{"formula": "cubic ordered MgSe0.75S0.25", "sg": "Pm-3m, #221", "case": "applied [001]–[110] shear of +3.6%", "xc": "GGA-PBE", "remark": "without LO-TO splitting", "top optical phonon [cm⁻¹]": 229}
{"formula": "MgV2O4", "sg": "Imma", "case": "+3% shear strain between [100] and [001]", "xc": "GGA-PBE", "density of states within about 0.4 eV of the Fermi level [states/eV per atom]": 0.426, "spin polarisation near the Fermi level [%]": 92.40, "largest spin moment on one atom [μB]": 2.034, "energy relative to the unstrained cell [meV/atom]": 2.491, "shear stress [GPa]": 2.474, "observed": "unstrained MgV2O4 (tetragonally distorted spinel, I-4m2): ordered moment 0.47 μB (for V, neutron diffraction)"}